DFT results

Task: estimate the GGA-PBE result for HfTi2VO8 (Cm).
Answer: largest local spin magnetic moment μ_spin 0.931 Bohr magnetons

Task: estimate the GGA-PBEsol result for orthorhombic MgH2 (magnesium hydride) (Imma, no. 74) (started as C2/m).
Answer: volume 16.7 Å³/atom
When MgH2 (P42/mnm) is measured, the volume is 10.27 Å³/atom (diffraction).

Task: estimate the GGA-PBEsol result for orthorhombic HfVO4 (Cmmm, no. 65) (remark: doubtful: it includes the strain energy of another functional's geometry).
Answer: ΔHf -2.91 eV per atom

Task: estimate the GGA-PBE result for Li2ZnOSe (P4/mmm).
Answer: computed minimum direct band gap 0.376 eV

Task: estimate the HSEsol result for GeBi3SbSe7 (P3m1) (remark: doubtful: the step to a band edge, which was taken from another method's bands, may not hold here).
Answer: computed minimum direct band gap 0.432 eV

Q: What does PET-OMAD-S (machine-learned potential) give for tetragonal ordered GeS0.2Se0.2Te0.6 (I4mm, no. 107)?
A: The frequency of the lowest Γ-point optical mode (negative values denote imaginary frequencies) is -121.3 cm^-1.

Task: estimate the PET-OMat-S (machine-learned potential) result for NbV2In (Ama2) (-1.5% biaxial strain in the (001) plane).
Answer: total energy per atom referenced to zero strain 4.647 meV/atom and avg. in-plane stress (+ = tension) -3.018 GPa

Task: estimate the r²SCAN result for Hf2CN (P4/mmm) (on the lattice of Ti2CN).
Answer: density of states within about 0.2 eV of the Fermi energy 0.182 states/eV per atom and average Fermi velocity 10.24 10⁵ m/s

Q: What does GGA-PBE give for hexagonal Sm3Co11B4 (P6/mmm, no. 191)?
A: The ΔHf is -0.32 eV per atom.

Q: What does LAK give for orthorhombic ordered BaZr0.5Ti0.5O3 (Pmm2, no. 25) (+0.75% uniaxial strain along [001]) (remark: doubtful)?
A: The hole effective mass (harmonic mean over directions) is 1.384 mₑ.

Task: estimate the r²SCAN+D3(BJ) result for orthorhombic K2Au3 (Immm, no. 71) (+3.6% biaxial strain in the (001) plane).
Answer: density of states within about 0.2 eV of the Fermi energy 0.196 states/eV per atom

Q: What does MACE-MPA-0 (machine-learned potential) give for monoclinic ordered ScAl0.5Ga0.5O3 (Cm, no. 8) (at 12 GPa)?
A: The volume is 10.5 Å³/atom.

Task: estimate the GGA-PBE result for tetragonal WS3 (tungsten trisulphide) (P-421m, no. 113).
Answer: density 3.018 g cm⁻³, mean nearest-neighbour distance 2.177 Å, unit cell dimension a 12.71 Å, cell length c 3.814 Å and shortest distance between tungsten and a neighbouring atom 2.129 Å

Q: What does r²SCAN give for hexagonal Mo3C2Si (P63/mmc, no. 194)?
A: The density of states within about 0.4 eV of the Fermi energy is 0.645 states/eV per atom.

Q: What does GGA-PBEsol give for VMoN2 (P3m1)?
A: The density of states within about 0.2 eV of the Fermi energy is 0.420 states/eV per atom.

Q: What does PBEsol+SOC give for tetragonal Th2SbN2 (I4/mmm, no. 139) (at 2 GPa)?
A: The density of states within about 0.2 eV of the Fermi energy is 0.222 states/eV per atom.